DFT results

cubic K1 O6 Os2 (space group Fm-3m) was studied in PBEsol, where its density ρ equals 7.80 g/cm^3 and its density of states at the Fermi energy equals 0.44 per eV per atom.
Within r2SCAN, Hf3In4 (space group P4/mbm) is found to have a density ρ of 10.16 g/cm^3, an energy above the convex hull of competing phases of 132 meV per atom, an E_coh per atom of 4.22 eV per atom and a density of states at the Fermi energy of 0.70 per eV per atom.
Within r2SCAN, averaged at 300 K, Li2BaTa2O7 (space group I4/mmm) is found to have a direction-averaged hole mass of 2.56 m0.
Within r2SCAN, BaRhSn2Sb (space group I4mm) is found to have an enthalpy of formation of -0.72 eV per atom.
Experimentally, TbZn (Pm-3m) has a volume of 22.58 Å³/atom (diffraction). B2 TbZn was studied in PBEsol, at 300 K with vibrations, where its mean atomic volume at T = 300 K from the PBEsol functional with lattice vibrations equals 21.98 Å³/atom.
Within r2SCAN+rVV10, Ba2Ta2O7 (space group Cmcm) is found to have a density ρ of 7.77 g/cm^3, an energy above the convex hull of competing phases of 20 meV per atom and an E_coh per atom of 7.08 eV per atom.
Within r2SCAN, orthorhombic As1 P1 Si1 Zn1 (space group Pmm2) is found to have a density ρ of 4.12 g/cm^3, an energy above the convex hull of competing phases of 55 meV per atom and an E_coh per atom of 3.38 eV per atom.
Within HSE06, cubic Ba2 O6 Pb1 W1 (space group Fm-3m) is found to have an enthalpy of formation of -2.29 eV per atom.
cubic Be1 Pt1 Si1 (space group F-43m) was studied in r2SCAN, where its average volume per atom equals 14.3 Å³/atom.
Within r2SCAN, D022 TiAl3 (space group I4/mmm) is found to have a transport spin polarisation Pt (negative for minority spin) of 0.0 %, a minimum plasma frequency over all directions of 4.14 eV, a plasma frequency maximized over polarization directions of 4.54 eV, a ρλ product of 14.4 10⁻¹⁶ Ω m², a bulk resistivity × electron MFP along the best axis of 14.1 10⁻¹⁶ Ω m² and a ρ0λ along the worst transport axis of 14.9 10⁻¹⁶ Ω m².
Within r2SCAN, orthorhombic Mo1 N1 P1 (space group Pmn2_1) is found to have an enthalpy of formation of -0.47 eV per atom.
tetragonal Ga1 Ge2 Mn1 Ni1 (space group P4/nmm) was studied in r2SCAN, where its density ρ equals 7.23 g/cm^3, its energy above the convex hull of competing phases equals 136 meV per atom, its E_coh per atom equals 3.81 eV per atom and its density of states at the Fermi energy equals 0.36 per eV per atom.
LuBO3 (space group R3) was studied in r2SCAN, of the electrons alone, at long wavelengths, where its refractive index n equals 1.760 and its birefringence δ equals 0.017.
orthorhombic Cs1 I1 O6 W1 (space group Pna2_1) was studied in r2SCAN, where its average volume per atom equals 17.1 Å³/atom.
rock-salt SrTe (space group Fm-3m) was studied in r2SCAN, where its static εr equals 10.5.
As measured, Zn2P2S6 (C2/m) has a density of 3.207 g/cm³ (monoclinic, calculated from lattice parameters, X-ray). Within r2SCAN, Zn2P2S6 (space group C2/m) is found to have a density ρ of 3.08 g/cm^3, an energy above the convex hull of competing phases of 11 meV per atom and an E_coh per atom of 3.27 eV per atom.
Within r2SCAN, tetragonal Cl1 F4 Rb1 (space group P4/m) is found to have a net magnetization of 0.00 μB/atom.
When O8 Th1 W2 (phase not stated) is measured, the formation enthalpy is -710.8 kcal/mol. Within r2SCAN, trigonal O8 Th1 W2 (space group P-3m1) is found to have an enthalpy of formation of -2.77 eV per atom.
As measured, Ge1 Hf1 Te1 (P4/nmm) has a volume of 21.22 Å³/atom (diffraction). Within r2SCAN+rVV10, tetragonal Ge1 Hf1 Te1 (space group P4/nmm) is found to have an average volume per atom of 21.2 Å³/atom.
orthorhombic Al1 Re1 Si1 (space group Ibam) was studied in r2SCAN+rVV10, where its density ρ equals 9.97 g/cm^3, its energy above the convex hull of competing phases equals 28 meV per atom and its E_coh per atom equals 6.02 eV per atom.
monoclinic B1 Ca1 N1 (space group C2/m) was studied in PBEsol, where its phonon-limited electrical resistivity at 300 K in the lowest-resistivity direction equals 13.21 μΩ cm, its resistivity anisotropy ρ_max/ρ_min equals 6.09, its Ziman resistivity ρe-ph at T = 77 K equals 1.47 μΩ cm, its temperature coefficient of the phonon-limited resistivity at 300 K equals 0.46 % per K, its electron momentum relaxation time at 300 K (Drude model) equals 15.8 fs and its ħω_p (PBEsol) equals 3.59 eV.
Within r2SCAN, orthorhombic I1 Nd1 O9 V2 (space group Pbcm) is found to have an ion-clamped dielectric constant of 4.22, a min. optical phonon freq. of 45 cm⁻¹, a highest zone-centre vibrational frequency including the LO shift of 1025 cm⁻¹, a highest principal index of refraction of 2.12 and a largest principal component of the Born dynamical charge on vanadium of 5.98 e.
monoclinic As2 Au1 I8 Li1 (space group P2) was studied in r2SCAN, where its average volume per atom equals 37.7 Å³/atom.
orthorhombic Ag1 Ca1 Sb1 (space group Pnma) was studied in HSE06, where its calculated band-gap energy equals 0.53 eV.